| compound | space group | method | result | expt. |
|---|---|---|---|---|
| t-elemental selenium | - | PBE+D3(BJ) | cell volume per atom 24.4 A^3/atom | volume 27.10 Å³/atom (diffraction) |
| Al1 As3 Ga2 | R3 | PBE+D3(BJ) | m$_h$* (harmonic average over directions) 0.134 m_0 | - |